First-principles data

Compound  Space group  Case  Method  Remark  Result  experiment
BaMgH2O2At2  Cm  -  LDA  -  theoretical VBM–CBM gap 2.22 eV  -
Ba2SrZn  P4mm  -  HSE06  -  lowest Γ-point phonon frequency excluding acoustic modes (imaginary reported as negative) 30.99 cm⁻¹  -
Ti2Ag3  C2/m  -  AM05+SOC  -  net magnetization 0.45 Bohr magnetons per atom  -
Ni2Si  Fm-3m  lattice fixed to that of Ir2Si  PBEsol  -  mean density of states in a window of roughly ±0.2 eV centred on E_F 0.809 states/eV per atom; average electron speed at the Fermi level 3.965 10⁵ m/s; maximum atom-resolved spin moment 0.000 μB; Drude plasma energy ħω_p averaged over directions 5.726 eV; directionally averaged resistivity–mean free path product 7.379 10⁻¹⁶ Ω m²  unstrained Ni2Si (Pnma): plasma energy 2.4 eV (optical)
LaScNi2Sn2  P-3m1  at 3 gigapascals  LDA  -  lowest Γ-point phonon frequency excluding acoustic modes (imaginary reported as negative) 93.02 cm⁻¹  -
Cd2SbAsS4Br2  Cm  -  revPBE0  doubtful: it includes the strain energy of another functional's geometry  formation energy referenced to the C2/m phases of CdAsS2Br and CdSbS2Br 2.941 meV per atom  -
ordered HfS0.5Se0.5Te  Imm2  -  HSE06  -  theoretical VBM–CBM gap 0.00 eV  -
Sr2AgAuNi2Si4  C222  -  PBEsol  -  elastic Debye temperature θ_D 351.8 K  -
HgBe3S2Te2  P3m1  -  HSEsol  -  theoretical VBM–CBM gap 0.00 eV  -
Fe5Al4Si  P4/mmm  -  PET-OMat-S (machine-learned potential)  without LO-TO splitting  top zone-centre optical mode 364 cm⁻¹  -
ordered BiTeI0.75Cl0.25  Cm  -  PBEsol+D3(BJ)  -  theoretical VBM–CBM gap 1.05 eV  -
CaIrCuSi2  I-4m2  -  MACE-MPA-0 (machine-learned potential)  -  lowest Γ-point phonon frequency excluding acoustic modes (imaginary reported as negative) 106.4 cm⁻¹  -
TiMo6Ga  Amm2  -  PBEsol  doubtful: the average over energy may be far from the value at the Fermi level itself, and can even change the other way  mean density of states in a window of roughly ±0.2 eV centred on E_F 0.822 states/eV per atom  -
Nb4AuZnC2  P-6m2  on the lattice of Nb4AuAlC2  LDA  -  theoretical VBM–CBM gap 0.00 eV  -
Ag2ZnTiS4  I-4  -  PBEsol  -  static ε_r 12.8  -
ScGa3  Fm-3m  -  HSE06  -  theoretical VBM–CBM gap 0.00 eV  ScGa3 (Pm-3m): band gap 0 eV (a metal, no gap)
MoSe2  Pa-3  -  BEEF-vdW  -  V/N 21.3 Å³ per atom  -
Ca2OS  R-3m  -  PBEsol  -  average electron effective mass 0.46 mₑ  -
CoCuW2P4  P-3m1  -  PBEsol  -  C33 323.7 GPa; C44 122.9 GPa; ν_VRH 0.284; polycrystalline longitudinal elastic wave velocity v_l 5.974 km/s; transverse wave speed c_T in a polycrystalline solid 3.282 km/s; elastic Debye temperature θ_D 457.9 K  -
zinc-blende ZnS  -  +2.25% shear, axes [110] and [001]  r²SCAN  -  lowest Γ-point phonon frequency excluding acoustic modes (imaginary reported as negative) 270.7 cm⁻¹; mean clamped-ion dielectric constant 5.434; zero-frequency electronic refractive index (directional average) 2.331  unstrained ZnS (zincblende, F-43m): electronic permittivity 5.14; unstrained ZnS (β, cubic, F-43m): refractive index 2.368 (single crystal, at 589 nm)
ordered GaI0.5Cl0.5Br2  P1  -  rev-vdW-DF2  -  theoretical VBM–CBM gap 1.58 eV  -
InAlGaP3  Cc  -  LDA  doubtful  average electron effective mass 0.36 mₑ  -
MgCaSe2  R3m  -  GAM  -  average electron effective mass 0.24 mₑ  -
ZrAuCl6  P-1  under biaxial strain of -1% in the (010) plane  rVV10  -  V/N 25.1 Å³ per atom  -
Mg4BiSbAs2O12  Amm2  -  HSE06  doubtful: it includes the strain energy of another functional's geometry  formation energy referenced to the Cmcm phases of Mg2BiAsO6 and Mg2SbAsO6 -2.017 meV per atom  -
IrRh5Ni3  P31m  on the lattice of Co5IrNi3  PBEsol  without LO-TO splitting  top zone-centre optical mode 358 cm⁻¹  -
Zn4RhCu  I4/mmm  -  MACE-MPA-0 (machine-learned potential)  without LO-TO splitting  top zone-centre optical mode 270 cm⁻¹  -
ordered In0.25Ga0.25Al0.5N  R-3m  at 5 gigapascals  r²SCAN  without LO-TO splitting  top zone-centre optical mode 767 cm⁻¹  -
CuAl2-type In2Cu  I4/mcm  -  HISS  without LO-TO splitting  top zone-centre optical mode 174 cm⁻¹  -
monoclinic HfO2  P21/c  -1.2% uniaxial strain along [100]  r²SCAN  -  lattice parameter a 5.032 Å; lattice constant b 5.183 Å; c lattice constant 5.268 Å; ρ 10.30 g cm⁻³; mean nearest-neighbour (NN) spacing 2.063 Å; minimum distance from O to its nearest neighbors 2.031 Å  HfO2 (P21/c): a = 5.116, b = 5.172, c = 5.295 Å (on the paper's own axes); unstrained HfO2 (monoclinic, baddeleyite type, P21/c): density 10.108 g/cm³ (298 K, X-ray density)
SnHgS2  C2  -  PBEsol  -  lowest Γ-point phonon frequency excluding acoustic modes (imaginary reported as negative) 33.81 cm⁻¹  -
Nb4Mo  I4/m  -  PET-OMAD-S (machine-learned potential)  -  bulk modulus B_0 167 GPa  -